First-principles data

With r2SCAN+rVV10, we obtain for triclinic PtBi₇Sb₂₄Se₄₈ (space group P1) an average volume per atom of 28 Å³/atom. Calculations on orthorhombic GaPt₂Sr₃ (space group Pnma) with DFT (r2SCAN) yield an average volume per atom of 28 Å³/atom. With DFT (r2SCAN), we obtain for PrThCo4 (space group R3m) an average volume per atom of 16 Å³/atom. With r2SCAN+rVV10, we obtain for monoclinic LaSe₂ (space group P2₁/c) an average volume per atom of 26 Å³/atom. With DFT (r2SCAN), we obtain for AuW23N48 (space group P1) an average volume per atom of 20 Å³/atom. Experiment gives HgCu2I4 (I-42m) a volume of 32.45 Å³/atom (diffraction). With DFT (r2SCAN), we obtain for β-HgCu₂I₄ (space group I4̄2m) an average volume per atom of 33 Å³/atom. Calculations on triclinic FeCa₁₆Si₇O₃₂ (space group P1) with r2SCAN0 yield an average volume per atom of 12 Å³/atom. With r2SCAN+rVV10, we obtain for cubic ZnTi₃O (space group Pm3̄m) an average volume per atom of 14 Å³/atom. In the lab, Ir3PrB2 (P6/mmm) shows a volume of 13.60 Å³/atom (diffraction). With DFT (PBEsol), we obtain for hexagonal Ir₃PrB₂ (space group P6/mmm) an average volume per atom of 14 Å³/atom. Calculations on tetragonal TiGe₂O₆ (space group P4₂/mnm) with DFT (r2SCAN) yield an average volume per atom of 10 Å³/atom. Calculations on monoclinic PtAgO₂ (space group P2/m) with DFT (r2SCAN) yield an average volume per atom of 13 Å³/atom. Measurements on PtSb (P63/mmc) find a volume of 20.20 Å³/atom (diffraction). Calculations on NiAs-type PtSb (space group P63/mmc) with DFT (PBEsol) yield an average volume per atom of 21 Å³/atom.